Formula & Space group & Case & Theory & Remark & Bulk modulus B_0 [GPa] & expt. \\
\hline
rock-salt GeS & Fm-3m & - & r²SCAN & - & 69 & GeS (alpha-SnS type, Pnma): bulk modulus 40.7 GPa \\
calcite-type scandium orthoborate & - & - & PET-OMat-S (machine-learned potential) & - & 158 & bulk modulus 166 GPa (synchrotron powder XRD in a diamond anvil cell at room temperature) \\
trigonal AlGaInAs3 & P3m1 & - & MACE-MPA-0 (machine-learned potential) & - & 62 & - \\
monoclinic MoW3Se6Te2 & Pm & - & SevenNet-l3i5+D3(BJ) (machine-learned potential) & - & 51 & - \\
Zn2CuGeO4 & R3m & - & SevenNet-0 (machine-learned potential) & - & 103 & - \\
trigonal BeCd3S2Se2 & P3m1 & - & MACE-MPA-0 (machine-learned potential) & - & 54 & - \\
monoclinic SnSi2Ge3 & Cc & - & PET-OMat-S (machine-learned potential) & - & 61 & - \\
HfCr2N3 & I4/mmm & - & MACE-MPA-0 (machine-learned potential) & - & 177 & - \\
hexagonal germanium(II) telluride & P63/mmc & - & PET-OMat-S (machine-learned potential) & - & 46 & GeTe (R3m): bulk modulus 49.9 GPa \\
tetragonal ordered Ge0.125Si0.875 & P-4m2 & - & GGA-PBEsol & - & 91 & - \\
CdHgZnS3 & P3m1 & - & Stillinger-Weber (force field) & - & 77 & - \\
palladium & - & - & GGA-PBEsol & - & 205 & bulk modulus 195 GPa \\
Hf5Al2C3 & R-3m & - & SevenNet-l3i5 (machine-learned potential) & - & 141 & - \\
trigonal LuYO3 & P3m1 & - & GGA-PBEsol & - & 159 & - \\
CsCl-type HgMn & - & - & PET-OMat-S (machine-learned potential) & - & 81 & - \\
tetragonal In2LuSi & P4/mmm & - & GGA-PBEsol & - & 75 & - \\
tetragonal SnMgS2 & P4/mmm & in the MgSnSe2 lattice & MACE-MPA-0 (machine-learned potential) & - & 34 & - \\
monoclinic VW3Ta2C6 & Cm & - & PET-OMat-S (machine-learned potential) & - & 329 & - \\
trigonal lithium zirconium nitride & P-3m1 & - & GGA-PBEsol & - & 141 & - \\
InBNAs & P3m1 & - & r²SCAN & - & 123 & - \\
monoclinic TaHfGe2Si2 & C2 & - & MACE-MPA-0 (machine-learned potential) & - & 172 & - \\
cubic TiGeSi4N8 & F-43m & - & GGA-PBEsol & - & 274 & - \\
monoclinic MoTeC2Se2 & P2/m & - & SevenNet-0 (machine-learned potential) & doubtful: it relaxed to a cell whose proportions differ from the given one's by over 8% & 73 & - \\
MnVAsBi & P3m1 & - & SevenNet-l3i5 (machine-learned potential) & - & 81 & - \\
rhombohedral BiKO2 & R-3m & - & r²SCAN & - & 76 & - \\
YAlN2 & P3m1 & - & PET-OMat-S (machine-learned potential) & - & 129 & - \\
monoclinic Ni3IrGeSi3 & Pm & - & SevenNet-0 (machine-learned potential) & - & 166 & - \\
epsilon-iron monosilicide & - & - & GGA-PBEsol & - & 240 & bulk modulus 173 GPa (B20, ultrasonic spectroscopy) \\
KSn2AsBr2 & P-6m2 & - & GGA-PBE & - & 27 & - \\
trigonal Hg3SeTe2 & P3m1 & - & Stillinger-Weber (force field) & - & 45 & - \\
hexagonal ordered Si0.5Ge0.5 & P63/mmc & - & DFT-LDA & - & 85 & - \\
orthorhombic Zn2Ca3SrAs4 & Amm2 & - & PET-MAD-S 1.6 (machine-learned potential) & - & 38 & - \\